Computed values

1. SnGe11 [C222], (010) biaxial strain, ε_∥ = -1.5%, ε_⊥ = 0: GFN1-xTB (tight binding) N(E) within ~0.4 eV of E_F 0.067 states/eV per atom, E(ε) − E(0) 5.809 meV/atom, ⟨σ_∥⟩ (tension positive) -2.559 GPa
2. LaInHgS3 [Cmcm]: r²SCANh calculated minimum direct band gap 1.597 eV
3. RbInBiH [P3m1], using the CsInBiH cell parameters: r²SCANh (remark: doubtful) calculated minimum direct band gap 0.519 eV
4. Ag9Cu [P4/m]: PET-OMAD-S (machine-learned potential) bulk modulus K 118 GPa
5. Cu2CdO4 [I41/a], +1.5% biaxial strain in the (001) plane: MACE-MPA-0 (machine-learned potential) E(ε) − E(0) 2.659 meV/atom, ⟨σ_∥⟩ (tension positive) 2.423 GPa
6. Hf4GaO8 [F-43m]: r2SCAN meta-GGA atomic volume 15.0 Å³ per atom
7. CaTi2O4 [Cmcm]: r2SCAN meta-GGA a-axis lattice constant 3.083 Å, unit-cell edge length b 9.719 Å, cell length c 10.05 Å, ρ 4.406 g/cc, mean NN distance 2.048 Å [expt.: a = 3.136, b = 9.727, c = 9.976 Å (diffraction, on the paper's own axes)]
8. monoclinic NbTe2, biaxial ε_∥ = +4.5%, (010) plane: MACE-MPA-0 (machine-learned potential) atomic volume 29.9 Å³ per atom [expt.: unstrained NbTe2 (C2/m): volume = 26.20 Å³/atom (diffraction)]
9. YRu2Zn3 [P6/mmm]: r2SCAN meta-GGA bulk modulus K 137 GPa
10. Pb3As2O8 [C2/m], using the Pb3P2O8 cell parameters: HSEsol calculated minimum direct band gap 4.509 eV
11. Mg3Hg4Se7 [R3m], R3m-ordered, unlike-pair fraction 14%: HSE06 hybrid DFT atomic volume 28.2 Å³ per atom
12. Zn2Pb3SnS6 [P3m1]: TM (remark: doubtful: it includes the strain energy of another functional's geometry) formation energy per atom -0.51 eV/atom
13. Ba4Li8SnBiAs6 [I-42m]: PET-OMat-S (machine-learned potential) formation energy per atom -0.80 eV/atom
14. MgAl2Se2Te2 [C2]: PET-MAD-S 1.6 (machine-learned potential) formation energy per atom -0.94 eV/atom
15. Pb3MoO6 [C2/m], (001) biaxial strain, ε_∥ = -3%, ε_⊥ = 0: DFT (PBEsol) lowest photon energy hν with α ≥ 10 μm⁻¹ 1.747 eV, reflectance at 589 nm 35.87 %, optical constant n at 589 nm 3.749, imaginary refractive index (589 nm) 0.912, optical constant n at 193 nm 2.093, imaginary refractive index (193 nm) 1.411
16. ordered Hg0.25Zn0.75S [P3m1], biaxial ε_∥ = -2%, (0001) plane: DFT (PBEsol) atomic volume 20.1 Å³ per atom
17. Ag2Al2S2TeSe [P1], P1-ordered, unlike-pair fraction 50%: DFT-LDA (remark: doubtful: the gap is so narrow that the bands may be crossed or inverted) calculated energy band gap 0.02 eV
18. Ag2Cr2TiSe6 [P-31m]: rMS-RPBEl magnetic moment 0.54 μB/atom
19. Y2FeC2 [C2/m]: PET-OMat-S (machine-learned potential) frequency of the lowest Γ-point optical mode (negative values denote imaginary frequencies) 126.8 1/cm
20. IrSeF [P3m1], using the IrSF cell parameters: HSE06+D3 elastic tensor component C33 62.10 GPa, elastic tensor component C44 21.61 GPa, ν_H 0.312
21. Rb5AgO2S [P4/mmm]: DD-r²SCANH calculated energy band gap 3.83 eV
22. Ti2CoPd [P4/mmm]: r2SCAN meta-GGA N(E) within ~0.2 eV of E_F 1.104 states/eV per atom, mean Fermi speed 2.311 10⁵ m/s
23. CdAs2 [I4_122]: r²SCAN+D3(BJ) calculated minimum direct band gap 1.189 eV
24. C4H8N2O4 [C2/m], at 6 GPa: DFT-LDA atomic volume 7.3 Å³ per atom [expt.: C4H8N2O4 (C2/m) at ambient pressure: volume = 9.35 Å³/atom (diffraction)]
25. Mn8Ge [I4/mmm]: DFT (PBEsol) atomic volume 10.7 Å³ per atom
26. L12 YTl3: r²SCAN-L calculated energy band gap 0.00 eV [expt.: band gap = 0 eV (L1_2, a metal, no gap)]
27. Cd3AsCl2Br [Pm]: DFT (PBEsol) effective mass of electrons 0.15 m0
28. Co2GaGe [Fm-3m], +2.25% uniaxial strain along [111]: WC N(E) within ~0.2 eV of E_F 0.399 states/eV per atom, mean Fermi speed 4.684 10⁵ m/s, spin polarization near the Fermi level 31.74 %, maximum atom-resolved spin moment 0.608 μ_B, magnetocrystalline anisotropy energy (MAE, easy axis positive) -0.006 meV/atom, MCA energy density (+ easy axis, − easy plane) -0.080 MJ/m³
29. C6Br3F3 [C2/c]: r²SCAN+D3(BJ) effective mass of electrons 0.74 m0
30. BiSbTe3, sheet, +4% uniaxial strain along a shortest lattice vector: DFT (PBEsol) lateral strain ε_lat (in-plane) -1.084 %
31. CsNa2VSe4 [I-42m]: AM05 elastic tensor component C33 22.77 GPa, elastic tensor component C44 5.50 GPa, ν_H 0.323, polycrystalline longitudinal sound velocity 2.806 km s⁻¹, speed of sound (shear waves, polycrystal) 1.433 km s⁻¹, θ_D^el 150.3 K
32. CrMoN2 [P4/mmm], at 3 GPa: HSE03 (remark: doubtful: the run may have ended in a false, metastable or unconverged electronic or spin state) maximum atom-resolved spin moment 2.758 μ_B